First-principles data

Within r²SCAN, the neutral Mg vacancy (V_Mg) in CaMg₂Pt₉ [R3̄m] (36-atom cell) is found to have an electronic density of states near the Fermi level (within about 0.4 eV) of 0.566 states/eV per atom.
Within r²SCAN, Pd₆Ge₂Sb [P31m] is found to have an electronic density of states near the Fermi level (within about 0.4 eV) of 0.222 states/eV per atom.
Within HSE, a (110) slab of WRu₃CoSi₅ [P4mm] (8.2 Å film) (remark: doubtful: it includes the strain energy of another functional's geometry) is found to have a surface energy per unit area of 1.53 J/m².
Mg incorporated on the Ga sublattice (Mg_Ga) (site 1 of 2) in Ga₂Al₃P₃Sb₂ [Cm] (1 in 6) was studied in GGA-PBEsol, where its computed largest gap near EF equals 0.614 eV and its computed HOMO-LUMO gap equals 0.000 eV.
A neutral Zn-on-P antisite (4-fold site) in Ca3Cu2Zn2P4 [P-3m1] (44-atom cell) was studied in r²SCAN, where its largest atomic spin magnetic moment equals 0.095 Bohr magnetons.
Within SCAN+rVV10, the neutral Sr vacancy (V_Sr) in SrH₂S₂ [P3̄m1] (45-atom cell) is found to have a computed largest gap near EF of 3.766 eV and a computed HOMO-LUMO gap of 0.000 eV.
A neutral In vacancy (next to 2 Sb and 4 Se) in In4SbSe3 [I4/mmm] (32-atom cell, from the pure elements) was studied in r2SCAN+SOC (remark: doubtful: it includes the strain energy of another functional's geometry), where its defect formation enthalpy ΔHf equals 0.50 eV.
Within HSE, MnFe₂F₈ [I4̄2m] (remark: not the ground state) is found to have a computed band gap of 3.13 eV.
Ba2CoMoO6 [Fm-3m] was studied in GGA-PBEsol, where its electronic density of states near the Fermi level (within about 0.4 eV) equals 0.338 states/eV per atom, its spin polarisation near the Fermi level equals -83.09 % and its largest atomic spin magnetic moment equals 2.598 Bohr magnetons. Measurements on it find an ordered moment of 2 μB (for Co, 4 K, neutron diffraction).
The neutral P vacancy (V_P) (site 1 of 3) in InGa₆P₃Sb₄ [Cm] (42-atom cell, from the pure elements) was studied in r²SCAN, where its defect formation enthalpy ΔHf equals 2.97 eV.
Bi incorporated on the Si sublattice (Bi_Si) (4-fold site) in Ca₂MgCu₄Si₃ [P4̄m2] (1 in 12) was studied in PET-MAD-S 1.6 (machine-learned potential), where its substitutional energy equals 0.16 eV.
Within r2SCAN+SOC, W substituting for Si in Hf5Si3 [P63/mcm] (1 in 12) is found to have an electronic density of states near the Fermi level (within about 0.4 eV) of 0.543 states/eV per atom.
ThPbI2Br4 [Cc] was studied in GGA-PBEsol, where its volume equals 38.8 Å³/atom.
Within GGA-PBEsol, a (010) slab of TaCo₆Al₅ [Cmmm] (6.1 Å film) is found to have a total magnetic moment per atom of 0.00 μ_B/atom.
Within SCAN, a neutral Nb-on-Ta antisite (site 2 of 2) in Ta2NbWSi8 [P2/m] (24-atom cell, from the pure elements) (remark: doubtful: it includes the strain energy of another functional's geometry) is found to have a defect formation enthalpy ΔHf of -0.20 eV.
Within HSE, a neutral Pd-on-In antisite in Zr3Pd2In [P4/mmm] (24-atom cell, from the pure elements) (remark: doubtful: it includes the strain energy of another functional's geometry) is found to have a defect formation enthalpy ΔHf of 0.16 eV.
Within GAM, Hf substituting for Zr in ZrNb3Fe8 [R3m] (1 in 4) is found to have an electronic density of states near the Fermi level (within about 0.4 eV) of 0.983 states/eV per atom, a spin polarisation near the Fermi level of 23.87 %, a total magnetic moment per cell of 69.91 Bohr magnetons and a largest atomic spin magnetic moment of 2.506 Bohr magnetons.
Within HSE, Sc substituting for Zn in ZnTe [P6422] (1 in 12) (remark: doubtful) is found to have a total magnetic moment per cell of 0.500 Bohr magnetons and a largest atomic spin magnetic moment of 0.155 Bohr magnetons.
Within DFT-LDA, a (111) slab of RuIr₃ [Pm3̄m] (8.8 Å film) (remark: doubtful: it includes the strain energy of another functional's geometry) is found to have a surface energy per unit area of 3.29 J/m².
A (010) slab of ScInAl₂N₄ [C2/m] (4.6 Å film) was studied in r²SCAN, where its surface energy per unit area equals 2.72 J/m².
Within RS-DDH, the neutral Te vacancy (V_Te) (next to 3 Mo) in WMoSe₂Te₂ [Pmm2] (24-atom cell) is found to have a computed largest gap near EF of 0.355 eV and a computed HOMO-LUMO gap of 0.355 eV.
A (010) slab of TiTaMo₂ [Cmcm] (8.9 Å film) was studied in r2SCAN+SOC, where its surface energy per unit area equals 2.53 J/m².
W incorporated on the vanadium sublattice (W_V) in KVCl₆ [F4̄3m] (1 in 4) was studied in DFT-LDA, where its total magnetic moment per cell equals 1 Bohr magnetons and its largest atomic spin magnetic moment equals 0.262 Bohr magnetons.
Within GGA-PBEsol, In incorporated on the Sn sublattice (In_Sn) (12-fold site) in Y₂Sn₃Sb [I4₁/amd] (1 in 12) is found to have an electronic density of states near the Fermi level (within about 0.4 eV) of 0.408 states/eV per atom.
Within HSE, CuBiSF₂ [Cmcm] is found to have an a of 3.863 Å, a cell parameter along the b axis of 13.26 Å, a c lattice constant of 7.206 Å, a mass density of 6.163 g/cm³, a mean nearest-neighbour (NN) spacing of 2.252 Å and a shortest interatomic distance d_min of 2.151 Å.
Zn₆S₅Te [C2] was studied in PET-OMAD-S (machine-learned potential), where its volume equals 20.5 Å³/atom.
Within EV93, In₂Al₃P₃As₂ [Imm2] is found to have an electron effective mass of 0.24 m_e.
Within AM05, Sr₃Mg₂ [P4/mmm] is found to have a wavenumber of the lowest-lying optical phonon at the Brillouin zone centre (negative if imaginary) of 40.25 cm-1.
A (110) slab of MoRh [P4/mmm] (9.6 Å film) was studied in r²SCAN, where its mean nearest-neighbour (NN) spacing equals 2.640 Å, its film thickness t from the outermost nuclear positions equals 7.568 Å and its shortest interatomic distance d_min equals 2.589 Å.
Within r²SCAN, BaCaZn [P4/mmm] is found to have an electronic density of states near the Fermi level (within about 0.4 eV) of 0.850 states/eV per atom.
Within r²SCAN, the neutral Tl vacancy (V_Tl) (site 2 of 2) in RbYTl₂Cl₆ [R3] (30-atom cell) (remark: doubtful) is found to have a total magnetic moment per cell of 1 Bohr magnetons.
Within WC, a (110)-oriented slab of Zr₃Fe₂Cu (about 9 Å thick) is found to have a WF of 3.46 eV.